Simulation summary

Compound & Space group & Case & Theory & Result & experiment \\
\hline
Na$_2$GeSe$_3$ & P2$_1$/c & - & r2SCAN+rVV10 & calculated band gap 2.2 eV & band gap 2.6 eV (absorption edge in optical transmission) \\
GaTe & Cmc21 & - & r2SCAN+D4 & volume 31 Å³/atom & GaTe (C2/m): volume 29.94 Å³/atom (diffraction) \\
Cd$_3$S$_2$Cl$_2$ & R$\bar{3}$m & - & DFT-HSE06 & calculated least direct gap 2.54 eV & - \\
Y$_3$C$_4$I$_2$ & P2/c & - & rev-vdW-DF2 & net moment 0.0 μB/atom & - \\
Li$_4$Ba$_6$Mg$_2$NF$_{17}$ & P4/mmm & - & DFT-r2SCAN & density 5.20 g/cm³; energy above competing phases 43 meV/atom; cohesive energy 4.98 eV/atom & - \\
La3NiAlO7 & P63 & - & r2SCAN+U & bulk modulus 120 GPa & - \\
SnHgCu$_{2}$Te$_{4}$ & Pmn2$_{1}$ & - & r2SCAN+rVV10 & shear modulus 20 GPa; Young's modulus 54 GPa & - \\
GeTa$_2$O$_6$ & Cc & - & r2SCAN+rVV10 & density 7.84 g/cm³; energy above competing phases 22 meV/atom; cohesive energy 6.94 eV/atom & - \\
CaNi$_4$Al(010) & Cmmm & nonmagnetic calculation & DFT-PBEsol & surface energy 1.8 J/m2 & - \\
K4CuCl5 & C2/m & - & DFT-r2SCAN & energy of formation -1.9 eV/atom & - \\
Na$_4$HgTe$_2$ & P4/mmm & - & DFT-r2SCAN & net moment 0.0 μB/atom & - \\
Rb$_6$In$_2$NHS$_5$ & P1 & - & r2SCAN+rVV10 & energy of formation -1.1 eV/atom & - \\
CsTh$_6$Al$_7$Sn$_2$Si$_9$ & P$\bar{6}$m2 & - & DFT-r2SCAN & shear modulus 33 GPa; Young's modulus 86 GPa & - \\
Ti8Ta24CuHg7 & P4mm & - & DFT-r2SCAN & energy of formation 0.0 eV/atom & - \\
Gd3MgHO5 & Cmc21 & - & r2SCAN+U ΔSCF, scaled to measurement & estimated energy of Ce³⁺'s lowest 4f-5d absorption 2.67 eV & - \\
NaGe$_2$N$_3$ & Cmc2$_1$ & - & DFT-HSE06 & calculated least direct gap 4.07 eV; calculated band gap with spin-orbit coupling 3.95 eV & - \\